Calculated properties

| Compound | Symmetry | Case | Functional | Mean atomic volume [A^3/atom] | measured |
|---|---|---|---|---|---|
| Cd₃Mg₃S₄Se₂ | P3m1, #156 | (0001) in-plane biaxial strain of -1.5% | DFT-HSE06 | 24.8 | - |
| zinc-blende GaN | F4̄3m, #216 | - | DFT-PBEsol | 11.4 | GaN (P63mc): volume = 11.52 Å³/atom (diffraction) |